Calculated properties

KLaO₆Ti₂ (C2/m, monoclinic), fluorine-for-oxygen substitution (4-fold site), 1-in-18 replacement | r2SCAN | total spin moment per cell: 1 μB | largest atomic spin magnetic moment: 0.441 μB
Nb6Mo5Mn (Immm), (001) surface, 20.2 Å film | WC | N(E) within ~0.2 eV of EF: 0.740 states/eV per atom
CoPTe (P2₁/c, monoclinic), (010) face, t_film = 14.4 Å | mBEEF | electron affinity: 4.86 eV
C₄Nb₃W (R-3m, rhombohedral) | HSE12 | calculated band gap: 0.00 eV
zinc-blende BP (F-43m, cubic), (110) face, t_film = 19.2 Å | HSE06 | calculated minimum vertical band gap: 2.300 eV [lab value: BP (F-43m): smallest direct gap 4.25 eV (film, photo- and electroreflectance)]
AlSiTa₄ (I422, tetragonal), (100) face, t_film = 9.3 Å | r2SCAN | work function: 3.74 eV
HfSi₂ (C2/c, monoclinic), lead-for-silicon substitution (next to 6 Hf and 2 Si), 1-in-20 replacement | HSE06 | energy of substitution: 2.45 eV
Cu₂I₄Zn (I-42m, tetragonal), (101) face, t_film = 15.9 Å | PBEsol | electron affinity: 3.25 eV